disilicon dinitride oxide [#36], (001)-plane biaxial strain: -4.5%, cell clamped out of plane; DFT (PBEsol); εs: 6; vs observed: unstrained Si2N2O (Cmc21): static permittivity = 4.8 (ceramic, at 10 GHz)
O6Sn2Th [#162]; DFT (r2SCAN); εs: 15
CsCl-type potassium iodide; DFT (PBEsol); εs: 9; vs observed: KI (Fm-3m): static permittivity = 5 (298 K, at 94 GHz)
1T-hafnium disulphide [#164]; PBE+D3(BJ); εs: 30; vs observed: static permittivity = 23.1 (CdI2 type, in the basal plane, 298 K, from oscillator fit to reflectance, infrared reflectance)
zinc-blende scandium mononitride, under 4.5 GPa pressure; DFT (PBE); εs: 13; vs observed: ScN (Fm-3m): static permittivity = 29.5 (film, spectroscopic ellipsometry)
AlGaN2 [P3m1]; DFT (PBEsol); εs: 9
ordered Al0.5In0.5N [#156]; DFT (PBE) (remark: doubtful); εs: 11
O6Sr2TiZr [#87]; DFT (PBEsol); εs: 74
zinc-blende ZnSe [F-43m], +3% biaxial strain in the (111) plane, other dimensions held; DFT (PBE) (remark: doubtful); εs: 12; vs observed: unstrained ZnSe (cubic, F-43m): static permittivity = 9.25 (constant stress)
cubic SrF2 [Fm-3m]; DFT (PBE); εs: 8; vs observed: static permittivity = 6.48
AgTe2Y [#113], uniaxial [110] strain of +1%; DFT (PBEsol) (remark: doubtful); εs: 19
wurtzite MgO [P63mc], +2.25% biaxial strain in the (0001) plane; DFT (PBEsol) (remark: doubtful: it relaxed to a cell whose proportions differ from the given one's by over 8%); εs: 9; vs observed: unstrained MgO (phase not stated): static permittivity = 9.6 (77 K, microwave, typical value)
Li2TaSbO6 [R3]; DFT (PBEsol); εs: 23
CaF2 [P42/mnm]; DFT (PBE); εs: 7; vs observed: CaF2 (cubic, Fm-3m): static permittivity = 6.81 (single crystal, 300 K)
Ga5InP6 [#8], (001)-plane biaxial strain: +3%, cell clamped out of plane; DFT (PBE) (remark: doubtful); εs: 15
CdMgSeTe [#156]; DFT (PBEsol) (remark: doubtful); εs: 10
M'-yttrium orthotantalate; DFT (PBE); εs: 18
Al3BN4 [#215], (001)-plane biaxial strain: +3.6%, cell clamped out of plane; DFT (PBEsol); εs: 11
copper aluminum sulfide [#194]; DFT (PBEsol); εs: 10; vs observed: CuAlS2 (I-42d): static permittivity = 7
beta-Li3PO4 [Pmn21], -1.5% biaxial strain in the (100) plane; DFT (PBE); εs: 6
tetragonal LaOCl [P4/nmm]; DFT (PBE); εs: 18; vs observed: LaOCl (P4/nmm): static permittivity = 10.8 (nanostructure, along c)
CdI2-type nickel(IV) oxide, +0.5% (0001) biaxial strain; PBE+D3(BJ) (remark: doubtful); εs: 16
Li2O2Pd [#71]; DFT (PBEsol); εs: 12
ordered Hf0.5Zr0.5O2 [#65], shear strain of +2.25% between the [100] and [010] directions; DFT (PBE); εs: 34; vs observed: Hf0.5Zr0.5O2 (alloy): static permittivity = 61 (10 nm film, 1 kHz, zero bias, oxygen-deficient (0.1 s ozone dose), mixed orthorhombic/tetragonal, small-signal capacitance)